{"compound": "Zn₃O₂Se", "space_group": "Cmc2₁", "method": "r2SCAN+rVV10", "ΔHf [eV/atom]": -1.32}
{"compound": "Mo₂Zn₃N₄", "space_group": "P31m", "method": "r2SCAN", "ΔHf [eV/atom]": -0.20}
{"compound": "Sc₂O₃ (scandium oxide)", "space_group": "Pbcn", "system": "without spin polarization", "method": "r2SCAN", "ΔHf [eV/atom]": -3.79, "experimental value": "Sc2O3 (Ia-3): formation enthalpy -1908 kJ/mol (298 K, Kubaschewski thermochemical tables)"}
{"compound": "CdCu₃SbS₅", "space_group": "Pmn2₁", "method": "r2SCAN+rVV10", "ΔHf [eV/atom]": -0.38}
{"compound": "MgCu₄O₃", "space_group": "P2", "method": "r2SCAN", "ΔHf [eV/atom]": -0.94}
{"compound": "Cu₃O₄", "space_group": "P1̄", "method": "r2SCAN+rVV10", "ΔHf [eV/atom]": -0.63}
{"compound": "Ni₇Fe", "space_group": "P6̄m2", "method": "r2SCAN", "ΔHf [eV/atom]": -0.02}
{"compound": "AgRu₃Fe₃", "space_group": "P6/mmm", "method": "r2SCAN", "ΔHf [eV/atom]": 0.34}